compound & space group & method & remark & result & observed \\
\hline
Ag3YCl6 & R-3 & r2SCAN & - & formation energy per atom -1.43 eV/atom & - \\
MoHg5Se2 & P-3m1 & r2SCAN+rVV10 & - & volume per atom 24.1 Å³ per atom & - \\
BaBeB2O5 & C2 & r2SCAN+rVV10 & without LO-TO splitting & top zone-centre optical mode 1389 cm^-1 & - \\
Ni3ZnInS2 & R-3m & r2SCAN & - & volume per atom 15.2 Å³ per atom & - \\
RbKCu2H4 & Imm2 & r2SCAN & - & volume per atom 16.5 Å³ per atom & - \\
YCu2Ag3 & P6/mmm & r2SCAN & - & formation energy per atom -0.06 eV/atom & - \\
Mg2ScTaO6 & R-3 & r2SCAN+rVV10 & - & formation energy per atom -3.31 eV/atom & - \\
Li2CuSn & F-43m & r2SCAN & - & volume per atom 15.3 Å³ per atom & volume = 15.49 Å³/atom (diffraction) \\
Ti(SeO3)2 & P-3 & r2SCAN & - & formation energy per atom -1.59 eV/atom & - \\
β-bismuth oxide & - & r2SCAN & - & ion-clamped dielectric constant 5.97 & - \\
Sc2Cu2In & P4/mbm & r2SCAN & - & formation energy per atom -0.42 eV/atom & - \\
BaCaPd & Pnma & r2SCAN & - & volumetric mass density 4.86 g/cm3; cohesive energy per atom 3.20 eV/atom; N(EF) 0.393 per eV per atom & - \\